Calculated properties

Formula	Space group	expt.	Theory	Remark	Result
SrPb2I6	P321	-	r2SCAN+rVV10	-	formation energy -1.07 eV/atom
Sr4NiAu	Pmc21	-	r2SCAN meta-GGA	-	volume 33.3 Å³/atom
tetragonal LiBeBr3	P4_2/mnm	-	r2SCAN+rVV10	without LO-TO splitting	highest zone-center phonon 547 cm-1
LaTe3	Cmcm	-	linear response in PBEsol	-	electron-phonon coupling λ 0.56
trigonal BaMg2RhH8	P-3m1	-	r2SCAN+rVV10	-	width of the clear window above the lowest plasmon 2.58 eV; width of the hyperbolic range of photon energy 0.00 eV; chroma C* 17; lightness L* 27; redness a* 13; yellowness b* -10
trigonal CaZnI	P-3m1	-	r2SCAN+rVV10	-	density 4.19 g/cm³; energy above competing phases 118 meV/atom; cohesive energy 2.74 eV/atom; states at Fermi level 0.41 per eV per atom
monoclinic BiOI	C2/m	BiOI (tetragonal, P4/nmm): density = 7.922 g/cm³ (298 K)	r2SCAN+D4	-	density 7.12 g/cm³; energy above competing phases 108 meV/atom
orthorhombic ZnGeClF3	Pmn2_1	-	r2SCAN+D4	-	magnetic moment 0.00 μB/atom
tetragonal Li5AgAs2	P-4m2	-	r2SCAN meta-GGA	-	electron effective mass 0.28 m_e
rhombohedral CsLaS2	R-3m	-	r2SCAN+rVV10	-	lowest optical vibration at Γ 58 cm⁻¹; highest vibration at Γ, with the longitudinal shift 279 cm⁻¹
tetragonal CdSiSe2S	P4_2/mnm	-	HSE06 hybrid DFT	-	theoretical least direct gap 3.43 eV
Na2CaSbH	P4/mmm	-	HSE06 hybrid DFT	-	volume 21.7 Å³/atom
tetragonal Ba3Lu2O5Te	P4/mmm	-	r2SCAN meta-GGA	-	volume 20.4 Å³/atom
demicheleite-(I) (BiSI)	-	BiSI (Pnma): highest zone-centre phonon = 284 cm⁻¹ (film, Raman)	r2SCAN+rVV10	without LO-TO splitting	highest zone-center phonon 294 cm-1
anticotunnite Li2S	-	Li2S (Fm-3m): formation enthalpy = -441.4 kJ/mol (298.15 K)	r2SCAN+D4	-	formation energy -1.46 eV/atom
orthorhombic Li4Sr3Sb4	Immm	-	PBEsol with the coupling to phonons	-	Sommerfeld coefficient γ 5.51 mJ/(mol K²)